SrIr3B2 (space group P6/mmm)
functional: r2SCAN meta-GGA
net spin moment: 0.00 μB per atom

Zr3S2 (space group P-62m)
functional: r2SCAN meta-GGA
net spin moment: 0.00 μB per atom

Pd3Ga (space group Pm-3m)
functional: DFT-LDA
net spin moment: 0.00 μB per atom

NaAlSeS (space group Ima2)
functional: r²SCAN+rVV10
net spin moment: 0.00 μB per atom

GdRhSnH2 (space group P63/mmc)
functional: r2SCAN meta-GGA
net spin moment: 1.50 μB per atom

InNb₆S₈ (space group P3̄)
functional: r²SCAN+rVV10
net spin moment: 0.00 μB per atom

ThBN (space group Cmcm)
functional: r²SCAN+rVV10
net spin moment: 0.00 μB per atom

LiH (space group P6₃/mmc)
functional: r²SCAN+rVV10
net spin moment: 0.00 μB per atom

Nb7B6C3 (space group Cmmm)
functional: r2SCAN meta-GGA
net spin moment: 0.00 μB per atom

Ba₂Sr₂As₂O (space group I4/mmm)
functional: r2SCAN meta-GGA
net spin moment: 0.00 μB per atom

NaAuZn₂ (space group Fm3̄m)
functional: r2SCAN meta-GGA
net spin moment: 0.00 μB per atom

Pb3Nb4O13 (space group R3m)
functional: r2SCAN meta-GGA
net spin moment: 0.00 μB per atom

Mg2P (space group Fm-3m)
functional: DFT (PBEsol)
net spin moment: 0.00 μB per atom

CaCdSn2 (space group P4/mmm)
functional: DFT (PBEsol)
net spin moment: 0.00 μB per atom

RhAlSi (space group Pnma)
functional: r2SCAN meta-GGA
net spin moment: 0.00 μB per atom

CaBr₂ (space group R3̄m)
functional: r²SCAN+rVV10
net spin moment: 0.00 μB per atom

Rb₂AuTl (space group I4/mmm)
functional: r2SCAN meta-GGA
net spin moment: 0.00 μB per atom

MnPd3N (space group Pm-3m)
functional: r2SCAN meta-GGA
remark: the magnetic order is undecided
net spin moment: 0.00 μB per atom

CrSBr (space group Pmmn)
functional: r2SCAN meta-GGA
remark: the magnetic order is undecided
net spin moment: 1.00 μB per atom
experiment: saturation moment per atom 0.9167 μB (orthorhombic layered van der Waals, single crystal, in a saturating field, magnetization)

Cs₂NaScH₆ (space group Fm3̄m)
functional: r2SCAN meta-GGA
net spin moment: 0.00 μB per atom

Li₃YBi₂Se₂S₄ (space group P3̄m1)
functional: r²SCAN+D4
net spin moment: 0.00 μB per atom

Sc₂Se₂S (space group Immm)
functional: r²SCAN+rVV10
net spin moment: 0.00 μB per atom

Tl₂BaF₄ (space group I4/mmm)
functional: r2SCAN meta-GGA
net spin moment: 0.00 μB per atom

Y4SiS3 (space group I4/mmm)
functional: r2SCAN meta-GGA
net spin moment: 0.00 μB per atom

K2MnAuAs (space group P4/nmm)
functional: r²SCAN+rVV10
net spin moment: 0.00 μB per atom

Zr₅Pb₃Se (space group P6₃/mcm)
functional: r2SCAN meta-GGA
net spin moment: 0.00 μB per atom

BeCo₂O₄ (space group Fd3̄m)
functional: r²SCAN+U
net spin moment: 0.00 μB per atom

PbPd₄Te₃ (space group Imm2)
functional: r2SCAN meta-GGA
net spin moment: 0.00 μB per atom

ordered BiI₀.₅Cl₀.₅ (space group Cm)
functional: optB86b-vdW
net spin moment: 0.00 μB per atom

LuY₂ScCl₆ (space group Cm)
functional: r²SCAN+rVV10
net spin moment: 0.00 μB per atom

Sc₂HfSe₄ (space group Cmmm)
functional: r2SCAN meta-GGA
net spin moment: 0.00 μB per atom

TlIr2O4 (space group P2/m)
functional: vdW-DF3-opt2
net spin moment: 0.00 μB per atom